DFT results

| Formula | Space group | Case | experimental value | Method | Remark | Result |
|---|---|---|---|---|---|---|
| NbTaSTe3 | P3m1 | - | - | rev-vdW-DF2 | - | volume 24.9 Å³ per atom |
| GaInN2 | R3m | - | - | DFT-PBEsol | - | volume 13.4 Å³ per atom |
| Al3 Cu1 Ni1 Ru3 | Amm2, no. 38 | - | - | DFT-PBE | - | longest Ru–X distance (X = first-shell neighbor) 3.032 Å |
| HgZnSSe | R3m | at 4 GPa | - | DFT-PBE | without LO-TO splitting | maximum zone-center phonon frequency (no LO-TO splitting) 280 cm-1 |
| Ba1 O9 Sr2 Ti3 | P-3m1, no. 164 | (0001)-plane biaxial strain: +1% | - | DFT-PBEsol | - | volume 12.2 Å³ per atom |
| La1 Na1 O6 Sn2 | I-42m, no. 121 | - | - | rev-vdW-DF2 | doubtful | orientationally averaged effective hole mass (harmonic average) 1.563 mₑ |
| KCuO | I4/mmm | - | volume = 19.82 Å³/atom (diffraction) | DFT-PBE | - | volume 20.6 Å³ per atom |
| Li1 Na1 Nb1 O2 | P3m1, no. 156 | - | - | vdW-DF-cx | - | average DOS within approximately ±0.2 eV of the Fermi level 0.349 states/eV per atom |
| S4 Se1 Te3 Zr4 | R3m, no. 160 | - | - | DFT-PBEsol | - | ρ<sub>calc</sub> 5.029 g/cm³; mean nearest-neighbour (NN) spacing 2.638 Å; length of lattice vector a 7.601 Å; lattice constant c 18.90 Å; average first-shell bond length around the Zr site 2.668 Å |
| InI (indium(I) iodide) | - | sheet, under an in-plane biaxial strain of -0.8% | - | DFT-PBE | - | conduction band minimum below the vacuum level 2.60 eV |
| Mo1 N2 Nb1 | P-6m2, no. 187 | at p = 7.5 GPa | - | DFT (r2SCAN) | - | average DOS within approximately ±0.2 eV of the Fermi level 0.371 states/eV per atom |
| Ga1 In5 Se6 | - | sheet, under an in-plane biaxial strain of -1.5% | - | PBE0@PBE | doubtful | VBM depth below vacuum 6.76 eV |
| PbPtCl<sub>6</sub> (lead hexachloroplatinate) | R-3m, no. 166 | - | - | DFT-PBE | - | enthalpy of formation -0.75 eV/atom |
| Ba2 O6 Sn1 Zr1 | P4/mmm, no. 123 | (001)-plane biaxial strain: +1% | unstrained BaZr0.5Sn0.5O3 (alloy, Pm-3m): band gap = 4.2 eV (UV-vis diffuse reflectance at room temperature) | HSE06@PBE | - | calculated band gap E<sub>g</sub> 3.86 eV |
| Al6 Ti1 W1 | C2/m, no. 12 | - | - | EAM (force field) | doubtful: it relaxed to a cell whose proportions differ from the given one's by over 8% | compression modulus 81 GPa |
| Ga1 In1 Se2 | I222, no. 23 | - | - | PET-MAD-S 1.6 (machine-learned potential) | - | lowest q = 0 optical phonon frequency ν<sub>opt</sub> (minus sign if imaginary) -48.58 cm-1 |